Calculated properties

| Crystal | Symmetry | System | lab value | Method | Remark | Result |
|---|---|---|---|---|---|---|
| Tl2HfCl4Br2 | No. 12 | - | - | rSCAN | doubtful: it includes the strain energy of another functional's geometry | formation energy from the elements -1.68 eV/atom |
| rubidium cobalt fluoride Rb2CoF4 | No. 139 | [110] axis strained uniaxially by +2% | - | PBEsol | - | mean atomic volume 16.5 Å³/atom |
| Cs2AgBiCl6 double perovskite | No. 225 | ε_biax = -1.5% in the (001) plane | - | HSE06 | - | m_e* 0.37 m0 |
| Ge3Sc2Se2Te4 | No. 160 | - | - | rev-vdW-DF2 | - | mean atomic volume 26.7 Å³/atom |
| MnCoGe | P63/mmc | -2.25% uniaxial strain along [11-20], other dimensions held | unstrained MnCoGe (Ni2In type, P63/mmc): saturation moment per atom 0.92 μB (approximate) | r2SCAN | - | magnetization M 1.43 μB per atom |
| rocksalt YN | No. 225 | +1.5% strain along [001], no Poisson relaxation | unstrained YN (Fm-3m): smallest direct gap 1.45 eV (powder, optical absorption edge) | MS2 | - | calculated smallest direct gap 0.813 eV |
| PbMgAsO4F | No. 15 | - | - | B3LYP | - | calculated electronic band gap 5.13 eV |
| TiWMn | I4mm | - | - | SevenNet-0 (machine-learned potential) | doubtful: it relaxed to a cell whose proportions differ from the given one's by over 8% | mean atomic volume 14.2 Å³/atom |